DFT results

1. HfZr2TiSi8 in Amm2, neutral Zr vacancy, 36-atom cell, from the pure elements: PET-OMat-S (machine-learned potential) defect formation energy 3.74 eV
2. rutile SnO$_2$, Au$_\text{Sn}$ center, 1 in 8: SCAN+rVV10 (remark: doubtful) net magnetic moment of the simulation cell (spin only) 0.500 μB, highest spin magnetic moment among all atomic sites 0.215 μB
3. Cd5Se3Te2 in I-4m2, neutral Se vacancy (site 2 of 2), 30-atom cell: DFT-LDA calculated widest DOS gap near the Fermi level E$_F$ 1.027 eV, calculated gap between the highest occupied and lowest unoccupied levels 1.027 eV; vs measured: CdSe0.6Te0.4 (hexagonal, P63mc): band gap 1.55 eV (film, optical absorption)
4. Ba$_2$NiCu intermetallic in R3m, (11-20) face, 6.4 Å film: DFT (r2SCAN) γ$_{surf}$ 0.52 J m-2